First-principles data

compound; symmetry; system; method; remark; result; observed
In3Sb; No. 25; -3.6% (100) biaxial strain; DFT (r2SCAN); doubtful: it relaxed to a cell whose proportions differ from the given one's by over 8%; "average DOS within approximately ±0.2 eV of the Fermi level 0.437 states/eV per atom; Fermi-surface average of vF 8.206 10⁵ m/s; strain-induced change in total energy 15.92 meV/atom; average in-plane stress (tensile positive) -2.582 GPa"; -
SnRb2F6; No. 164; -; DFT-PBEsol; -; computed band gap 5.35 eV; -
B20 CoSi; -; +1% (001) biaxial strain; DFT-PBE; -; atomic volume 11.0 Å³ per atom; -
AgIn; C2/m; +3% biaxial strain in the (001) plane; r²SCAN+SOC; -; atomic volume 21.7 Å³ per atom; -
Al2NiCo; No. 4; at 3 GPa; DFT (r2SCAN); -; "longest Al bond length in the first coordination shell 2.857 Å; volume change -1.644 %"; -
anatase TiO2; No. 141; +2% [110] uniaxial strain, lateral dimensions fixed; Buckingham (force field); -; "strain-induced change in total energy 4.251 meV/atom; longitudinal stress in uniaxial tension (+) or compression (−) 5.884 GPa"; -
In3Au; No. 12; -; PW91; -; computed band gap 0.00 eV; -
NiSrK2N6O12; No. 202; at 4.5 GPa; DFT-PBEsol; -; atomic volume 11.6 Å³ per atom; NiSrK2N6O12 (Fm-3) at ambient pressure: volume = 13.18 Å³/atom (diffraction)
BaSrF4; No. 123; -; r²SCAN+D3(BJ); doubtful; hole conductivity effective mass (directional harmonic mean) 3.244 m₀; -
FeLaSe3; No. 160; -; DFT (r2SCAN); -; magnetization M 0.00 μB per atom; -
NiIrSi2; No. 31; +1.5% (001) biaxial strain; PET-OMAD-S (machine-learned potential); -; "strain-induced change in total energy 5.621 meV/atom; average in-plane stress (tensile positive) 4.473 GPa"; -
Cu2PdAuCe4; No. 47; at 2 GPa; DFT-PBE; -; "longest Pd bond length in the first coordination shell 3.178 Å; volume change -2.993 %"; -